First-principles data

Task: estimate the r2SCAN meta-GGA result for orthorhombic Sr2ScBiSn2O9 (Cmmm, #65).
Answer: onset of strong absorption (10 per μm) 3.330 eV, reflectance at 589 nm 16.11 %, refractive index at 589 nm 2.341, extinction coefficient at 589 nm 0.000, refractive index at 193 nm 1.896 and extinction coefficient at 193 nm 0.664

Q: What does r2SCAN meta-GGA give for cubic barium vanadium trisulfide (BaVS3) (Pm-3m, #221) (remark: doubtful)?
A: The net moment is 0.20 μB per atom.

Q: What does PET-OMat-S (machine-learned potential) give for tetragonal Mg2Cd3S4Se (I-4m2, #119)?
A: The bulk modulus is 52 GPa.

Task: estimate the PET-OMAD-S (machine-learned potential) result for Sn2Hg2SeTe3 (Cmmm) (remark: without LO-TO splitting).
Answer: top optical phonon 124 cm⁻¹

Task: estimate the HSE06+D3 result for monoclinic C30H18 (P2_1/c, #14) (at a pressure of 6 GPa).
Answer: volume 7.5 Å³ per atom
Experiment gives C30H18 (P21/c) at ambient pressure a volume of 9.30 Å³/atom (100 K, diffraction).

Q: What does M05 give for orthorhombic MgZn5S6 (C222, #21) (-1% strain applied along the [001] axis)?
A: The calculated smallest direct gap is 4.448 eV and the median energy of the optical transitions is 8.616 eV.

Q: What does r2SCAN meta-GGA give for orthorhombic Nb11W (Immm, #71) (at a pressure of 10 GPa)?
A: The volume is 16.9 Å³ per atom.

Q: What does r2SCAN meta-GGA give for trigonal Sr2CdZnO2S2 (P3m1, #156)?
A: The bulk modulus is 67 GPa.